Calculated properties

We ran r2SCAN on zinc-blende AlP (F-43m) (no spin) and found that its ρ is 2.34 g cm⁻³ and its atomisation energy per atom is 4.23 eV/atom. As measured, AlP (F-43m) has a cohesive energy of 4.26 eV per atom (bulk 3D crystal). As measured, AlP (zincblende, F-43m) has a density of 2.38 g/cm³.

We ran diffusion Monte Carlo on cohesion (with LDA's fixed nodes, against r²SCAN) on Mg5I2O12 (R-3) and found that its DMC correction to E_coh is -0.12 eV/atom.

When LaAgSn (P6₃mc, #186) is calculated with r2SCAN, the B_0 is 66 GPa.

When Pb₅O₄S (P4/nmm, #129) is calculated with r²SCAN+rVV10, the ρ is 8.76 g cm⁻³, the formation energy with respect to competing phases is 25 meV per atom and the atomisation energy per atom is 4.13 eV/atom.

We ran r2SCAN on AgNi₂F₆ (P2₁/c, #14) and found that its calculated E_gap is 0.21 eV.

When Zn₂TiO₄ (dizinc titanate) (Imma, #74) is calculated with PBE, the shear modulus μ is 59 GPa and the E-modulus is 157 GPa.

We ran HSE06 on LiLuO₂ (P2₁/m, #11) and found that its formation energy per atom is -2.96 eV/atom.

When Ga2CrSbTe3 (R3m) is calculated with r²SCAN+rVV10, the volume per atom is 28.3 Å3/atom.

We ran DD-r²SCANH with spin-orbit coupling on LuBiO₄ (I4̄m2, #119) and found that its difference between the lowest direct and fundamental band gaps (E_dir − E_g) in DD-r2SCANH is 0.39 eV.

When MnVO3 (Pna21) (double counting: following, kelvin: 600) is calculated with PBEsol+DMFT at 600 K, paramagnetic, the calculated energy gap of the paramagnetic state from dynamical mean-field theory is 0.0 eV, the largest long-lived local moment of the paramagnet along a single axis from dynamical mean-field theory is 4.8 Bohr magnetons and the maximum DMFT instantaneous local moment √⟨m_z²⟩ is 4.84 Bohr magnetons.

We ran r2SCAN on beta′-AuZn and found that its volume per atom is 15.6 Å3/atom. When it is measured, the volume is 15.48 Å³/atom (diffraction).

When BeSiO₃ (R3̄c, #167) is calculated with r2SCAN, the net magnetic moment μ is 0.00 Bohr magnetons per atom.

When MgMnTi2O6 (R3) is calculated with PBEsol+DMFT at 600 K, paramagnetic, the maximum DMFT instantaneous local moment √⟨m_z²⟩ is 4.81 Bohr magnetons, the largest long-lived local moment of the paramagnet along a single axis from dynamical mean-field theory is 4.8 Bohr magnetons and the calculated energy gap of the paramagnetic state from dynamical mean-field theory is 2.7 eV.

When Li₆AgInSn₂ (Cm, #8) is calculated with a learned potential, on a structure that the potential relaxed and DFT didn't, the MLIP-relaxed volume (no DFT relaxation) is 17.78 Å3/atom, the MLFF formation energy E_form of the MLFF-optimised structure without DFT re-optimisation is -0.302 eV/atom and the machine-learned force field energy above the hull of competing phases (MLFF-optimised geometry, not optimised by DFT) is 92 meV per atom.

We ran r²SCAN+rVV10 on CrSbTe (Pmn2₁, #31) and found that its volume per atom is 24.9 Å3/atom.

When WRe₂C (P3m1, #156) is calculated with r2SCAN, the B_0 is 383 GPa.